First-principles data

With PBE, we obtain for a two-dimensional crystal of NbSnS2Se2 an electronic density of states near the Fermi level (within about 0.2 eV) of 0.459 states/eV per atom.
With r²SCAN, we obtain for ZrTi2N3 (Immm) (-2% (001) biaxial strain) a unit-cell edge length a of 3.026 angstrom, a cell length b of 4.295 angstrom, a length of lattice vector c of 9.400 angstrom, a mass per unit volume of 6.225 g/cm3, a mean nearest-neighbor separation of 2.110 angstrom and a shortest bond length from N to its first coordination sphere of 2.092 angstrom.
Calculations on Hf2TaTiN4 (Cmmm) with PBE yield an electronic density of states near the Fermi level (within about 0.2 eV) of 0.415 states/eV per atom.
Calculations on SrV2Ru2O9 (Cmc2_1) with PBE+U yield a formation energy per atom of -2.0 eV per atom.
Calculations on SnPbGeSi (Pmm2) (+3% biaxial strain in (001), no Poisson relaxation) with SCAN yield an electronic density of states near the Fermi level (within about 0.4 eV) of 0.104 states/eV per atom.
Calculations on Pb3ZrTi2O9 (P4mm) (+2% uniaxial strain along [110]) with SevenNet-l3i5 (machine-learned potential) yield a strain energy E_s of 1.821 meV per atom and a uniaxial stress (tension positive) of 1.903 GPa.
Calculations on ZrMoN2 (P-6m2) (sheared by +4.5% between the [1-100] and [11-20] axes) with PBEsol yield a mean nearest-neighbor separation of 2.161 angstrom, a shortest bond length from Mo to its first coordination sphere of 2.122 angstrom and a first-shell Mo bond distance (max.) of 2.164 angstrom.
Calculations on Cs2LiSbI6 (Fm-3m) (+0.75% biaxial strain in the (001) plane) with SevenNet-0 (machine-learned potential) yield a mean atomic volume of 45 Å3/atom.
Calculations on Co2Ni2GeSi3 (Pm) (-0.5% biaxial strain in the (001) plane) with PBE yield a mean atomic volume of 12 Å3/atom.
Calculations on VS2 (Imma) with PBE+D3(BJ) yield a mean atomic volume of 29 Å3/atom.
Calculations on a two-dimensional crystal of TiMoS4 with PBE yield a theoretical band gap E_g of 0.0 eV.
Calculations on BaSrReSnO6 (P3m1) with PBE yield a mean atomic volume of 21 Å3/atom.
Calculations on Sb2S3 (C2/m) (-1.5% axial strain in the [100] direction) with PBE+D3(BJ) yield a unit-cell edge length a of 13.80 angstrom, a cell length b of 3.805 angstrom, a length of lattice vector c of 9.082 angstrom, a mass per unit volume of 4.757 g/cm3, a mean nearest-neighbor separation of 2.513 angstrom and a shortest bond length from S to its first coordination sphere of 2.487 angstrom. As measured, unstrained Sb2S3 (orthorhombic, Pnma) has a density of 4.6 g/cm³.
Calculations on HfZr4Ti3Si8 (Pm) with rev-vdW-DF2 yield an electronic density of states near the Fermi level (within about 0.4 eV) of 0.362 states/eV per atom.
With PET-OMAD-S (machine-learned potential), we obtain for GaBSb2 (P-4m2) an elastic stiffness c44 of 48.07 GPa, a Hill-averaged Poisson ratio of 0.267, a Vickers hardness (empirical model) of 5.765 GPa, a speed of sound (longitudinal, polycrystalline) of 4.505 km/s, a v_t (polycrystal) of 2.539 km/s and a Θ_D (elastic) of 296.9 K.
Calculations on Ga2AlP3 (P3m1) with HSEsol yield a theoretical direct band gap of 2.621 eV.
With PBE, we obtain for hcp Ru (-3% (10-10) biaxial strain) a min. optical phonon freq. at Γ (imag. as negative) of 207.4 cm^-1.
Calculations on Zr3HfO8 (Pmm2) with r²SCAN yield a mean atomic volume of 11 Å3/atom.
Calculations on LaLuAl2O6 (Pm) with PBEsol yield a mean atomic volume of 12 Å3/atom.
With PET-OMat-S (machine-learned potential), we obtain for SrSnS2 (P2_1/c) a mean atomic volume of 27 Å3/atom.
With r²SCAN, we obtain for TiCrC2 (R-3m) (-3.6% axial strain in the [0001] direction) (remark: without LO-TO splitting) a top zone-centre optical mode of 759 cm^-1.
Calculations on YScIn2N4 (Pm) with LAK yield an electron effective mass m* of 0.31 m0.
Calculations on Ba2ZrPbO6 (P4/mmm) (at the lattice parameters of Ba2TiPbO6) with AM05 yield a theoretical band gap E_g of 0.9 eV.
With PBE, we obtain for Sc2InAlN4 (Cmmm) a direction-averaged hole mass m_h (harmonic mean) of 0.292 m0, a G_H of 133.2 GPa and a polycrystalline Young's modulus (Hill) of 325.1 GPa.
Calculations on LiScO2 (Pnma) with SevenNet-0 (machine-learned potential) yield a mean atomic volume of 12 Å3/atom.
With PBE, we obtain for YSc6AlN8 (Pmm2) (+3% shear strain between [001] and [100]) a strain energy E_s of 3.769 meV per atom and a σ_shear of 3.483 GPa.
Calculations on Ga2Al2SbAs3 (Amm2) (+1.5% axial strain in the [010] direction) with HSE06 yield a theoretical band gap E_g of 1.1 eV.
With PBEsol, we obtain for SnHfSi2O8 (Pm) an electron effective mass m* of 0.47 m0.
Calculations on AlBP2 (Pm) (+0.5% axial strain in the [001] direction) with PBE yield a first-shell B bond distance (max.) of 2.214 angstrom and a mean lateral strain ε_lat of -0.092 %.
Calculations on ZB GaAs with PBE+D3(BJ) (remark: without LO-TO splitting) yield a top zone-centre optical mode of 269 cm^-1. In the lab, it shows a highest zone-centre phonon of 268.2 cm⁻¹ (far-infrared ellipsometry).
With LDA, we obtain for Ge3Ta5C5Sn3 (P3m1) (pressurized to 2 GPa) an electronic density of states near the Fermi level (within about 0.4 eV) of 0.540 states/eV per atom.
Calculations on Zr2GeSiO8 (I-4) (-1% biaxial strain in the (001) plane) with PBE yield a mean atomic volume of 10 Å3/atom.